DFT results

compound	symmetry	case	theory	remark	result	lab value
Ta2CS	Amm2, orthorhombic	(001) plane strained biaxially by +0.8%	MACE-MPA-0 (machine-learned potential)	-	strain-induced change in total energy 1.121 meV atom⁻¹; ⟨σ∥⟩ (tension positive) 1.551 GPa	-
Ta2ScLuSe8	Cm, monoclinic	(010) plane strained biaxially by +3%	MACE-MPA-0+D3(BJ) (machine-learned potential)	-	strain-induced change in total energy 7.194 meV atom⁻¹; ⟨σ∥⟩ (tension positive) 1.486 GPa	-
Al3RhRu5Ti3	P4mm, tetragonal	uniaxial strain ∥ [100]: +3%	DFT-PBE	-	length of lattice vector c 17.98 angstrom; density ρ 8.041 g/cm^3; mean NN distance 2.622 angstrom; d_min(Ti–first shell) 2.599 angstrom; largest Ti–ligand distance in the first coordination shell 3.150 angstrom; avg. transverse strain εT -0.763 %	-
HfGeZr2S8	P-42m, tetragonal	-	SevenNet-l3i5 (machine-learned potential)	-	bulk elastic modulus 92 GPa	-
Sr2RuNbO6	I4/m	+0.75% biaxial strain in the (001) plane	DFT-r2SCAN	-	density of states within about 0.2 eV of the Fermi energy 0.295 states/eV per atom; degree of spin polarisation around EF -99.86 %; largest on-site spin moment 0.622 Bohr magnetons	-
ordered Sn0.5Si0.5O2	R-3m, rhombohedral	at 4 GPa	DFT-PBEsol	-	atomic volume 21.7 Å³/atom	-
ceria (CeO2)	Fm-3m, cubic	[110], [001] shear strain component = +1.5%	PBE0	-	computed smallest direct gap 4.351 eV	unstrained CeO2 (cubic fluorite, Fm-3m): smallest direct gap 3.27 eV (powder, UV-vis absorption)
β-Si3N4	P63/m	-	DFT-PBEsol	without LO-TO splitting	ω_max(Γ) 1040 1/cm	highest zone-centre phonon 1047 cm⁻¹ (Raman)
CoNiS2	P-3m1, trigonal	-	DFT-PBEsol	-	density ρ 6.105 g/cm^3; mean NN distance 2.296 angstrom; lattice constant a 3.360 angstrom; length of lattice vector c 5.057 angstrom; average distance from the Co site to its 8 nearest neighbors 2.339 angstrom	-
AlY3O6	R3, rhombohedral	-	MACE-MPA-0 (machine-learned potential)	-	atomic volume 13.0 Å³/atom	-
AlAs	-	-	PBE+D3(BJ)	-	conduction-band effective mass 0.42 m_e	electron mass 0.71 m_e (low temperature)
In3P2As	P3m1, trigonal	-1.5% biaxial strain parallel to (0001), zero out-of-plane strain	DFT-HSE06	-	computed bandgap 1.10 eV	-
SbS	P6_3/mmc, hexagonal	-	SevenNet-0 (machine-learned potential)	-	formation energy 0.05 eV/atom	-
GeBi2Te4	-	two-dimensional (2D) nanosheet	DFT-PBEsol	without LO-TO splitting	ω_max(Γ) 156 1/cm	-
Mn4Cu4PAs3	Amm2, orthorhombic	(001) plane strained biaxially by +1%	DFT-PBEsol	not the ground state; doubtful	net magnetic moment μ 0.97 Bohr magnetons per atom	-
spinel Ge3N4	-	-	DFT (LDA)	-	atomic volume 9.6 Å³/atom	-